DFT results

Task: estimate the DFT (r2SCAN) result for Ga1 Ni2 Ta1 (space group I4/mmm) (NSP calculation).
Answer: computed energy gap 0.00 eV

Task: estimate the HSEsol result for cubic rubidium tin tribromide.
Answer: computed energy gap 0.59 eV

Task: estimate the DFT (r2SCAN) result for K1 Pd1 Sc1 Sn1 (space group F-43m).
Answer: E$_f$ -0.18 eV atom⁻¹

Task: estimate the DFT (r2SCAN) result for K1 La1 O6 Ru2 (space group Imm2).
Answer: computed energy gap 0.00 eV

Q: What does hybrid DFT (HSE06) give for Cd3 Se4 Tl2 (space group Pmc2$_1$)?
A: The computed energy gap is 1.46 eV.

Q: What does r2SCAN+U give for Ba4 Ca1 Mn2 Mo1 O12 (space group R3m)?
A: The E$_f$ is -2.72 eV atom⁻¹.

Q: What does r2SCAN+rVV10 give for 1T-cobalt disulphide?
A: The V/N is 14.9 Å3/atom.
Measurements on CoS2 (Pa-3) find a volume of 14.16 Å³/atom (295 K, diffraction).

Task: estimate the r2SCAN+rVV10 result for Cu1 Mn1 P1 (space group P4/nmm).
Answer: maximum on-site magnetic moment 3.56 Bohr magnetons, J$_s$ 0.00 T, modulus of the electron spin polarization P(E$_F$) 0.0 % and min(E$_{non}$-FM) − E$_{FM}$ -243 meV per magnetic atom

Task: estimate the DFT (r2SCAN) result for C2 Ti3 (space group P-3m1).
Answer: mass density 4.61 g cm⁻³, cohesive energy E$_c$ 6.70 eV atom⁻¹ and density of states at the Fermi level 0.589 per eV per atom

Q: What does r2SCAN+U give for Fe2 O8 Rb1 V2 (space group P-1)?
A: The net magnetic moment μ is 0.00 Bohr magnetons per atom.

Q: What does hybrid DFT (HSE06) give for Cl6 Os1 Rb1 (space group R-3)?
A: The E$_f$ is -0.96 eV atom⁻¹.

Q: What does DFT (r2SCAN) give for F6 Hg1 Sr2 (space group P-62m)?
A: The E$_f$ is -3.33 eV atom⁻¹.

Q: What does DFT (r2SCAN) give for Li4PbO4 (space group Cmcm)?
A: The E$_f$ is -1.74 eV atom⁻¹.

Task: estimate the DFT-PBE result for B4 La1 Mn4 (space group P4$_2$/n).
Answer: mass density 6.60 g cm⁻³, energy above the lowest-energy combination of other phases 49 meV/atom, cohesive energy E$_c$ 5.37 eV atom⁻¹ and density of states at the Fermi level 0.55 per eV per atom

Q: What does DFT (r2SCAN) give for RbBaBi (space group Pnma)?
A: The E$_f$ is -0.91 eV atom⁻¹.

Q: What does DFT (r2SCAN) give for Ti2VC2 (space group C2/c)?
A: The V/N is 11.5 Å3/atom.